First-principles data

| crystal | symmetry | case | functional | cell volume per atom [A^3/atom] | experiment |
|---|---|---|---|---|---|
| VTiC | #129 | - | MACE-MPA-0 (machine-learned potential) | 11.5 | - |
| Sn₃Hf₂S₄Se₆ | #156 | - | rev-vdW-DF2 | 24.9 | - |
| Pb₂Y | #11 | - | rev-vdW-DF2 | 29.5 | Pb2Y (Cmcm): volume = 27.77 Å³/atom (diffraction) |
| ordered Cd₀.₅Zn₀.₅S | #31 | - | vdW-DF3-opt1 | 22.0 | - |
| ordered Hf₀.₅Zr₀.₅N | #141 | - | AM05 | 11.6 | - |
| Cd₂MgS₂Se | #44 | under an applied pressure of 3 GPa | r2SCAN-L | 24.4 | - |
| Zn₃Mg₂S₂Se₃ | #160 | - | r2SCAN | 22.7 | - |
| Ag₂Na₃F₄Br | #8 | - | r2SCAN+D3(BJ) | 15.6 | - |